Formula, Space group, Case, experiment, Theory, Result
SbScSeTe₂, "R3m, no. 160", "2D sheet, 2-layer", -, r2SCAN+D3(BJ), mean distance to the nearest neighbour 2.851 Å; height between the outermost atoms 16.99 Å; mean spacing of the layers 10.03 Å
BaNb₂O₆Sr, "P4/mmm, no. 123", -, -, GGA-PBE, lattice constant a 5.791 Å; lattice constant c 4.083 Å
CuO, P42/mmc, "(101) surface, 10.3 Å film", -, PET-MAD-S 1.6 (machine-learned potential), surface energy 0.81 J/m2
MgGeO3, C2/m, -, "MgGeO3 (Pbca): optical gap 5.68 eV (polycrystal, 295 K, diffuse reflectance)", GGA-PBEsol, theoretical smallest direct gap 2.647 eV
CN₅Zr₆(010), "Cmmm, no. 65", 13.7-Å-thick slab, -, MACE-MPA-0 (machine-learned potential), surface energy 1.45 J/m2
AlAs₃GaIn(010), "Imm2, no. 44", 8.2-Å-thick slab, -, LDA, ionization energy 5.08 eV
AlBi₂In, "Amm2, no. 38", -, -, r²SCAN, density of states within about 0.2 eV of the Fermi level 0.362 states/eV per atom; mean Fermi velocity 9.039 10⁵ m/s
MgS₂(112̄0), "R3̄m, no. 166", 5.9-Å-thick slab, -, vdW-DF-cx, ionization energy 4.72 eV
CGeSi₂, "P4̄m2, no. 115", "Ge_Si⁰ defect, -1% biaxial strain in the (001) plane of the ordered structure, 32-atom supercell, referenced to the pure elements", -, LDA, formation energy 0.49 eV
monoclinic Ge₂In₂O₇, -, -, band gap 4.43 eV, HSE06@PBE, theoretical smallest direct gap 3.405 eV
MgO₈Sc₄Zn, "F4̄3m, no. 216", -, -, GGA-PBEsol, bulk modulus 158 GPa
Ga₃Nb₂Zr₃, "P6₃/mcm, no. 193", "Cd_Ga defect, 1 of 12 replaced", -, GGA-PBEsol, density of states within about 0.4 eV of the Fermi level 0.705 states/eV per atom